First-principles data

Cr3Si (Pm-3n), Pd substituting for Si, 1 in 8 | OFR2 | substitution energy E_sub: 2.36 eV
Co21Ni2Pt (Immm) | GGA-PBEsol | calculated bandgap: 0.00 eV
tetragonal Zn2CdSTe2 (No. 119), (100) surface, 6.3 Å thick | HSE06 hybrid DFT | avg. NN distance r_NN: 2.516 Å | height difference between the highest and lowest nuclei in the film: 4.851 Å | minimum distance between any two atoms: 2.307 Å
CrSiTe3 (R-3), sheet, 1 layer | rev-vdW-DF2 | highest spin moment of any atom: 3.024 μ_B
ScZr8 (P6/mmm), (10-10) surface, 7.4 Å film | GGA-PBEsol | surface energy σ: 2.01 J/m^2
tetragonal Mo3W2 (No. 139), (110) surface, 6.7 Å thick | r2SCAN meta-GGA | surface energy σ: 3.32 J/m^2
tetragonal Hg2CdS3 (No. 119), (100) surface, 8.3 Å thick | optB88-vdW | valence band maximum below the vacuum level: 5.75 eV
rhombohedral Hg3CdTe4 (No. 160), Vac_Te^{×} (site 3 of 4), vs. pure elements, 32 atoms/cell | r2SCAN meta-GGA (remark: doubtful) | formation energy: 1.79 eV
Nb4Mn5Al (P4/mmm), (110) surface, 4.3 Å film | r2SCAN meta-GGA | N(E) within ~0.2 eV of E_F: 0.767 states/eV per atom | degree of spin polarisation around E_F: -31.91 % | highest spin moment of any atom: 2.874 μ_B
wurtzite-stannite CdCu2SiS4, Rh_Cu, 1/8 substitution | SOGGA11 (remark: doubtful: it includes the strain energy of another functional's geometry) | substitution energy E_sub: 1.69 eV
triclinic NbCuO3 (No. 2) | r2SCAN meta-GGA | enthalpy of formation: -2.10 eV atom⁻¹
hexagonal Sc2PAs (No. 194), (11-20) surface, 3.8 Å thick | r2SCAN meta-GGA | conduction band minimum below the vacuum level: 4.54 eV
monoclinic AlAsSe3 (No. 12), Vac_Al^{×}, vs. pure elements, 30 atoms/cell | DFT-LDA (remark: doubtful: it includes the strain energy of another functional's geometry) | formation energy: 3.21 eV
monoclinic WMgO4 (No. 15), 2D form, 2-layer-thick film | HSEsol | conduction band minimum below the vacuum level: 4.03 eV
orthorhombic Si15C (No. 35), Cu_i^{×}, 32-atom supercell, Si-rich conditions | MS0 (remark: doubtful: it includes the strain energy of another functional's geometry) | formation energy: 1.83 eV
hexagonal Sc8Te (No. 189), C_i^{×}, 27-atom host supercell | r²SCAN+SOC | N(E) within ~0.4 eV of E_F: 0.986 states/eV per atom
monoclinic AlZnMg3 (No. 12) | r2SCAN meta-GGA | V/N: 19.9 Å3/atom
Ag2Cu3 (I4/mmm) | PET-OMAD-S (machine-learned potential) | polycrystalline shear modulus in the Voigt-Reuss-Hill approximation: 33.41 GPa | aggregate Young's modulus Y (VRH): 92.52 GPa | second-order elastic constant C11: 172.0 GPa | second-order elastic constant C12: 100.8 GPa | second-order elastic constant C13: 129.4 GPa | second-order elastic constant C33: 139.0 GPa
tetragonal Co4FeCuSe8 (No. 119), Vac_Se^{×} (next to 3 Co and 1 Fe), 28-atom host supercell | r²SCAN+rVV10 (remark: not the ground state) | N(E) within ~0.4 eV of E_F: 0.372 states/eV per atom | degree of spin polarisation around E_F: -10.23 % | total spin moment per cell: 9.935 μ_B | highest spin moment of any atom: 3.422 μ_B
cubic Y4CaSrO8 (No. 216) | LAK | V/N: 16.7 Å3/atom
cubic MgTe (No. 216), Hf_Mg, 1/16 substitution | DFT-LDA (remark: doubtful: the moment doesn't fit the electron count, so bands are partly filled on this k-mesh) | calculated largest energy gap near the Fermi level: 2.253 eV | calculated energy of the lowest unoccupied state relative to the highest occupied state: 0.000 eV; vs observed: undoped MgTe (F-43m): band gap 3.5 eV (quoted in the Experimental column of Table 1)
orthorhombic SnPb4S4Se (No. 44), (010) surface, 5.9 Å thick | HISS+SOC | conduction band minimum below the vacuum level: 3.11 eV
tetragonal PdTiZr (No. 123) | r2SCAN meta-GGA | lattice constant a: 3.188 Å | lattice parameter c: 10.64 Å | ρ_calc: 7.537 g/cm^3 | avg. NN distance r_NN: 2.825 Å | average distance d_avg from Zr to the 14 nearest atoms: 3.098 Å
triclinic MoW2S6 (No. 1), Cl_S (site 5 of 6), 1/24 substitution | M06-SX | calculated energy of the lowest unoccupied state relative to the highest occupied state: 1.099 eV | total spin moment per cell: 1 μ_B | highest spin moment of any atom: 0.561 μ_B